Ga₃AsBi₂ (space group I4̄m2, #119) | LAK | electronic DOS in a window of about ±0.2 eV centered on the Fermi energy: 0.025 states/eV per atom
Zr-Pd-Pt compound Zr₄PdPt (space group P4/mmm, #123) | PET-OMat-S (machine-learned potential) | C44: 55.58 GPa | Voigt-Reuss-Hill Poisson ratio ν_VRH: 0.341 | vL (polycrystal): 4.492 km/s | transverse elastic wave velocity in the polycrystal: 2.209 km/s | Debye temperature (elastic): 271.6 K
K4IBrCl2F4 (space group Amm2), -3% biaxial strain in the (001) plane | DFT (r2SCAN) (remark: without LO-TO splitting) | ω_max(Γ): 367 cm⁻¹
Cu-Sn compound CuSn₂ (space group Pnnm, #58), keeping the AuSn₂ lattice | AM05 | electronic DOS in a window of about ±0.2 eV centered on the Fermi energy: 0.461 states/eV per atom
Ga₃CuAs₂Te₂ (space group P4̄m2, #115) | HISS | calculated minimum direct band gap: 1.314 eV
Ta-Pt-Pd compound Ta₂PtPd (space group Cmmm, #65), (001) biaxial strain, ε = +0.5% | DFT (r2SCAN) | lowest optical phonon frequency at Γ (imaginary shown as negative): 60.29 cm⁻¹
AlAsS₄ (space group I4̄, #82) | DD-RSH-CAM | calculated minimum direct band gap: 3.731 eV
InB₃P₃Sb (space group R3m, #160) | DFT-PBEsol | C33: 255.5 GPa | C44: 36.81 GPa | Voigt-Reuss-Hill Poisson ratio ν_VRH: 0.288 | Vickers hardness predicted by an empirical model: 7.507 GPa | vL (polycrystal): 5.974 km/s | transverse elastic wave velocity in the polycrystal: 3.258 km/s
ordered Mg₀.₂₅Cd₀.₅Hg₀.₂₅Te (space group Amm2, #38) | DFT (LDA) | cell volume per atom: 33.5 A^3/atom
ordered Rb₁.₂₅Na₀.₇₅S (space group Pm, #6) | r²SCANh | calculated band-gap energy: 2.80 eV
BiCdSbF₈ (space group Cm, #8) | PET-MAD-S 1.6+D3(BJ) (machine-learned potential) | Hill-averaged shear modulus GH: 18.74 GPa | polycrystalline Young's modulus (Hill): 48.88 GPa | Voigt-Reuss-Hill Poisson ratio ν_VRH: 0.304
In2GaAl2As5 (space group Imm2) | mTASK | hole conductivity effective mass (directional harmonic mean): 0.208 m₀
Al-W compound Al₂W₅ (space group R3̄m, #166) | DFT-PBEsol | cell volume per atom: 15.4 A^3/atom
palladium selenide (PdSe₂) (space group P2₁/c, #14), at 3 GPa | WC | lowest optical phonon frequency at Γ (imaginary shown as negative): 52.96 cm⁻¹
AgGeSb (space group P2₁3, #198) | DFT-PBEsol | ΔHf: 0.21 eV/atom
Sc4In2N (space group I4/mmm) | MACE-MPA-0 (machine-learned potential) (remark: without LO-TO splitting) | ω_max(Γ): 404 cm⁻¹
CdCa₂AsSb (space group Cmc2₁, #36) | HISS+SOC | calculated minimum direct band gap: 1.447 eV
W-Pt-Cu compound WPtCu (space group P4/nmm, #129), (110) biaxial strain, ε = -1% | DFT (r2SCAN) | length of lattice vector a: 2.754 angstrom | c-axis lattice parameter: 11.13 angstrom | density: 17.41 g cm⁻³ | mean distance to the closest neighbouring atom: 2.601 angstrom | minimum first-shell coordination distance d_min of W: 2.709 angstrom | longest W–neighbour distance in the first coordination sphere: 2.927 angstrom
Ti-Ni-Ga compound Ti₃Ni₂Ga (space group P4/mmm, #123) | hybrid DFT (HSE06) | lowest optical phonon frequency at Γ (imaginary shown as negative): 74.77 cm⁻¹
Hg₃Cd₃Se₂Te₄ (space group Cm, #8) | DFT-PBEsol | calculated band-gap energy: 0.00 eV
monoclinic BiBaO₃ (space group C2/m, #12), (001) biaxial strain, ε = +1% | DFT-PBEsol (remark: without LO-TO splitting) | ω_max(Γ): 469 cm⁻¹; vs experimental value: unstrained BiBaO3 (monoclinic distorted perovskite, C2/m): highest zone-centre phonon 570 cm⁻¹ (Raman scattering)
calcium molybdenum oxide (Ca₂MoO₅) (space group C2, #5), at 6 GPa | PET-OMAD-S (machine-learned potential) | cell volume per atom: 13.8 A^3/atom
Mn₃Ca₂As₂O₂ (space group I4̄m2, #119) | SOGGA | magnetic moment per atom: 0.41 μB/atom
Au-Mg-Al compound Au₆MgAl (space group Fm3̄m, #225) | hybrid DFT (HSE06) | cell volume per atom: 17.1 A^3/atom